A nanosheet of HfZrSe₄ (hafnium zirconium selenide) was studied in HSE06@PBE, where its electron affinity equals 4.7 eV. paraelectric NbLiO₃ was studied in HSE06, where its calculated minimum direct band gap equals 4.075 eV. Measurements on NbLiO3 (R3c) find a smallest direct gap of 4.12 eV (optical absorption). Within PBE, VPd₃ intermetallic [I4/mmm, tetragonal] (keeping the MnPd₃ lattice) is found to have an avg. NN distance r_NN of 2.747 Å and a mean distance d_avg of the 12 nearest atoms from the V site of 2.778 Å. Within PET-OMat-S (machine-learned potential), Pt₂Co₂GeSi₃ [Pm, monoclinic] is found to have a formation energy per atom of -0.5 eV/atom. HfWN2 [P-6m2] (+1.2% biaxial strain in the (0001) plane) was studied in SevenNet-0 (machine-learned potential), where its volume equals 10 A^3/atom. Within GFN1-xTB (tight binding), SnSi2Ge3 [Cc] is found to have a Voigt–Reuss–Hill shear modulus of 34.02 GPa, an E_Hill of 88.71 GPa, a highest Gamma-point phonon wavenumber of the calculated cell of 350.0 cm-1 and an energy relative to the Imm2 ordering of -2.746 meV/atom. CaLaAlO₄ (calcium lanthanum aluminum oxide) [I4mm, tetragonal] (+1% biaxial strain parallel to (110)) was studied in MACE-MPA-0 (machine-learned potential), where its elastic strain energy equals 2.434 meV/atom and its half-trace of the in-plane stress tensor (compression negative) equals 3.113 GPa. Within LDA, AuSn₄ intermetallic [Ccce, orthorhombic] is found to have a unit-cell edge length a of 6.498 Å, a unit-cell edge length b of 11.67 Å, a c of 6.395 Å, a density ρ of 9.202 g/cm^3, an avg. NN distance r_NN of 2.838 Å and a shortest center-to-vertex distance in the Au coordination polyhedron of 2.838 Å. In experiments on AuSn4 (Ccce), a = 6.547, b = 11.757, c = 6.496 Å (X-ray diffraction, on the paper's own axes). In experiments on AuSn4 (Aea2), the density is 8.931 g/cm³ (297.8 K, specific gravity of alloy at this composition). Ag2Cd [Immm] (-2.4% biaxial strain in the (001) plane) was studied in PBE, where its largest Cd–ligand distance in the first coordination shell equals 3.069 Å and its lattice strain Δd/d_0 of the (001) planes equals 3.190 %. 2H-Ge (+1.6% uniaxial strain parallel to [112̄0]) was studied in r2SCAN (remark: without LO-TO splitting), where its highest-frequency Γ mode without LO–TO splitting equals 297 cm-1. Experiment gives unstrained Ge (4-layer polytype, P63/mmc) a highest zone-centre phonon of 299 cm⁻¹ (powder, Raman). FeCoPdCu intermetallic [Pmmm, orthorhombic] was studied in PBEsol, where its calculated bandgap energy equals 0.0 eV. Within r2SCAN, GeSb2S2Te2 [Imm2] is found to have a volume of 30 A^3/atom. Within PBE+D3(BJ), ScSbSe₂Te [R3m, rhombohedral] is found to have a unit-cell edge length a of 3.983 Å, a c of 28.62 Å, a density ρ of 5.728 g/cm^3 and an avg. NN distance r_NN of 2.790 Å. Within LDA, SnZnO2 [P4mm] is found to have a frequency of the lowest Γ-point optical mode (negative values denote imaginary frequencies) of 150.6 cm-1. CaF2 [Pnma] (-3% uniaxial strain along [010]) was studied in PET-OMat-S (machine-learned potential), where its volume equals 13 A^3/atom. In experiments on unstrained CaF2 (Fm-3m), the volume is 13.59 Å³/atom (diffraction). VNb₄C₂N₃ [Cm, monoclinic] was studied in PBEsol, where its volume equals 10 A^3/atom. Sr₂LaRuO₆ (strontium lanthanum ruthenium oxide) [R3̄, rhombohedral] was studied in HSE06@PBE (remark: not the ground state), where its calculated bandgap energy equals 2.3 eV. Mn₂PCl [Cm, monoclinic] (+2.4% biaxial strain parallel to (001)) was studied in PBEsol, where its magnetic moment per atom equals 0.0 Bohr magnetons per atom. Mn₃S₂Se [I4̄m2, tetragonal] (NSP calculation) was studied in LDA (remark: doubtful: it includes the strain energy of another functional's geometry), where its energy difference ΔE with respect to the ferromagnetically initialised state equals -558.1 meV per Mn atom. Within PBE, Sc₂InAlO₆ (scandium indium aluminum oxide) [R3, rhombohedral] (remark: doubtful) is found to have a hole effective mass m_h* harmonically averaged over directions of 1.924 m_0. CrMoC₂S₂ [P2/m, monoclinic] was studied in PBEsol, where its formation energy per atom equals 0.5 eV/atom. Hf₂TiMoSi₄ (hafnium titanium molybdenum silicide) [Pmmm, orthorhombic] (under 9 GPa pressure) was studied in SCAN (remark: doubtful), where its DOS within ~0.2 eV of E_F equals 0.484 states/eV per atom. FeSrNC₂ [P4/mmm, tetragonal] (keeping the SrFeNO₂ lattice) was studied in PBEsol, where its magnetic moment per atom equals 0.4 Bohr magnetons per atom. Within PBE+D3(BJ), VZrS2Se2 [P-3m1] (+3% biaxial strain in the (0001) plane) is found to have a DOS within ~0.2 eV of E_F of 0.521 states/eV per atom, a spin polarization near E_F of 77.25 %, a maximum spin magnetic moment on a single atom of 1.290 μB, an elastic strain energy of 13.97 meV/atom and a half-trace of the in-plane stress tensor (compression negative) of 3.471 GPa. KNbO3 [Pm-3m] (-2.25% biaxial strain in the (110) plane) was studied in SevenNet-0+D3(BJ) (machine-learned potential), where its volume equals 13 A^3/atom. When unstrained KNbO3 (P4mm) is measured, the volume is 12.98 Å³/atom (diffraction). BaSb2O6 [P-31m] was studied in PBE (remark: without LO-TO splitting), where its highest-frequency Γ mode without LO–TO splitting equals 623 cm-1. LuYSi₂O₇ [C2, monoclinic] (+2.25% strain along [010], no Poisson relaxation) was studied in PBE, where its calculated minimum direct band gap equals 4.643 eV. A nanosheet of Bi₂Te₃ (bismuth telluride) was studied in PBE0@PBE, where its electron affinity equals 3.9 eV. Within PBEsol, CrC (chromium carbide) [I4/mmm, tetragonal] (keeping the CrN lattice) is found to have a magnetic moment per atom of 0.0 Bohr magnetons per atom. GeSiS₂Se₂ [C2, monoclinic] (-0.5% uniaxial strain parallel to [001]) was studied in LDA, where its unit-cell edge length a equals 7.749 Å, its unit-cell edge length b equals 9.201 Å, its c equals 5.405 Å, its density ρ equals 3.859 g/cm^3, its avg. NN distance r_NN equals 2.196 Å and its shortest center-to-vertex distance in the Ge coordination polyhedron equals 2.240 Å. Within PBE, GaSb (gallium antimonide) is found to have a volume of 30 A^3/atom. Within LDA, LiNaB₂F₈ [Amm2, orthorhombic] (remark: doubtful: it includes the strain energy of another functional's geometry) is found to have a formation energy per atom of -3.1 eV/atom.